{"formula": "InAlCO", "sg": "#156", "case": "(11-20) slab, 5.1 Å film", "xc": "DFT (PBE)", "work function Φ [eV]": 4.20}
{"formula": "SbVSe4", "sg": "Imma", "case": "(110) surface, 10.3 Å film", "xc": "DFT (PBE)", "work function Φ [eV]": 5.08}
{"formula": "TaAsP", "case": "(100) film, about 12 Å thick (on the ordered crystal's own axes), with Bi for the outermost As", "xc": "DFT (PBEsol)", "work function Φ [eV]": 4.49}
{"formula": "L12 Fe3Pt", "sg": "Pm-3m", "case": "(111) surface, 4.2 Å film", "xc": "DFT (PBE)", "work function Φ [eV]": 4.73}
{"formula": "NiSi", "sg": "#59", "case": "(010) slab, 9.9 Å film", "experiment": "NiSi (Pnma): work function 4.84 eV", "xc": "DFT (PBE)", "work function Φ [eV]": 4.89}
{"formula": "TiPtSe2Te2", "case": "sheet", "xc": "DFT (PBE)", "remark": "doubtful", "work function Φ [eV]": 4.99}
{"formula": "HfZrV2S3Se5", "case": "sheet", "xc": "DFT (PBEsol)", "work function Φ [eV]": 5.41}
{"formula": "D03-ordered Fe3Al", "case": "(110) slab, 4.1 Å film", "xc": "DFT (PBE)", "work function Φ [eV]": 4.66}
{"formula": "hexagonal FeTe", "case": "(11-20) slab, 8.0 Å film", "experiment": "FeTe (P4/nmm): work function 4.43 eV (film, 10 layers, (001) face, UPS)", "xc": "rVV10", "work function Φ [eV]": 4.69}
{"formula": "In2CuIrSn2", "sg": "#166", "case": "(11-20) slab, 6.7 Å film", "xc": "DFT (PBE)", "work function Φ [eV]": 4.36}
{"formula": "Cr", "case": "(001) film, about 10 Å thick, with Mn for the outermost Cr", "xc": "DFT (PBE)", "remark": "doubtful", "work function Φ [eV]": 3.42}
{"formula": "CoNiAl2", "case": "(110) film, about 10 Å thick, with In for the outermost Al", "xc": "DFT-LDA", "work function Φ [eV]": 4.42}